Calculated properties

## FeCo4As4 in I4/m
r2SCAN results
shear modulus: 56 GPa
Young's modulus E: 145 GPa

## Sc4Zr2Nb4GeC8 in P2/m
r2SCAN results
mass density: 5.88 g cm⁻³
formation energy with respect to competing phases: 53 meV atom⁻¹
cohesive energy of the solid: 6.98 eV atom⁻¹
density of states at the Fermi level: 0.31 per eV per atom

## Cs6CaV2O8Te in P-3m1, No. 164, N_O defect
r2SCAN, against HSE06's band edges results
acceptor transition level of the dopant relative to the valence-band maximum: 0.87 eV
deepest defect energy level (above the VBM or below the CBM, whichever is closer): 0.87 eV

## Cu6AuO8 in Immm, (011) surface
r2SCAN results
E_surf: 0.89 J/m^2

## Ti8O15 in C2/m, No. 12
r2SCAN results
mass density: 4.01 g cm⁻³
formation energy with respect to competing phases: 12 meV atom⁻¹
cohesive energy of the solid: 6.77 eV atom⁻¹
density of states at the Fermi level: 0.14 per eV per atom

## chromatite (CaCrO4)
r2SCAN+U results
incompressibility: 80 GPa
experimental value: bulk modulus 103.7 GPa (powder, energy-dispersive X-ray diffraction in a diamond anvil cell)

## AlSiCN in P3m1, No. 156
r2SCAN+rVV10 results
incompressibility: 219 GPa

## ZnTe in P4_2/mnm, No. 136
r2SCAN+rVV10 results
volume per atom: 29.7 Å^3/atom
experimental value: ZnTe (F-43m): volume 28.22 Å³/atom (diffraction)

## Ti2NbAl in I4/mmm, No. 139, (114) facet
r2SCAN results
E_surf: 2.22 J/m^2

## Th3N4 in R-3m
r2SCAN+rVV10 results
volume per atom: 16.8 Å^3/atom
experimental value: volume 16.96 Å³/atom (diffraction)

## SiTe2 in I2_13, No. 199, (211) facet
r2SCAN+rVV10 results
E_surf: 0.32 J/m^2

## Rb2Bi4O11 in C2/m, No. 12
HSE06 results
theoretical energy band gap: 1.73 eV

## cinnabar-type HgSe
r2SCAN+rVV10 results
E_form: -0.25 eV atom⁻¹
experimental value: HgSe (cubic, F-43m): formation enthalpy -0.306 eV/atom

## Pb2CdZnBr8 in I-4, No. 82
r2SCAN+rVV10 results
shear modulus: 6 GPa
Young's modulus E: 16 GPa

## Fe2Co6Al17Ge3 in Amm2
r2SCAN results
net spin moment: 0.00 μ_B/atom

## Hf2PbN in P6_3/mmc, No. 194, (0001) facet
r2SCAN results
remark: on the Hf side of (0001), with the saddle 0.63 eV below the gas
ΔE‡_diss from H2O(g) (r²SCAN): 0.00 eV

## ordered Sn0.25Ge0.5Si0.25 in I-42d, No. 122
r2SCAN+rVV10 results
mass density: 4.97 g cm⁻³
formation energy with respect to competing phases: 35 meV atom⁻¹
cohesive energy of the solid: 4.07 eV atom⁻¹

## Y5Te4Se4 in P2/m
r2SCAN+rVV10 results
mass density: 5.13 g cm⁻³
formation energy with respect to competing phases: 127 meV atom⁻¹
cohesive energy of the solid: 5.03 eV atom⁻¹
density of states at the Fermi level: 0.37 per eV per atom

## B20 FeSi, NSP calculation
r2SCAN results
mass density: 6.53 g cm⁻³
cohesive energy of the solid: 4.94 eV atom⁻¹
experimental value: FeSi (cubic, P213): density 6.1 g/cm³ (298 K)

## La12AlGe8Si3 in Amm2, No. 38, (001) facet
r2SCAN results
non-dissociative N2 adsorption energy with the r2SCAN functional: -1.75 eV

## Ti2Ni3 in Cmcm, No. 63, N_i defect
r2SCAN results
change in the cell's net magnetic moment due to a single nitrogen interstitial: 0.00 μ_B

## Mo2Mn6Si2B3 in Pmmn, No. 59, (001) facet
r2SCAN results
remark: on the Mn side of (001), with the saddle 0.46 eV below the gas
ΔE‡_diss from N2(g) (r²SCAN): 0.00 eV

## Co2ZnGe in Fm-3m
r2SCAN results
max. atomic moment: 0.76 μ_B
magnetic polarization J: 0.00 T
spin polarization ratio at the Fermi energy (absolute value): 0.00 %
energy of the lowest non-ferromagnetic order relative to the ferromagnetic state: -33 meV per magnetic atom

## La9In3C2 in P-3m1, No. 164
r2SCAN+rVV10 results
shear modulus: 32 GPa
Young's modulus E: 79 GPa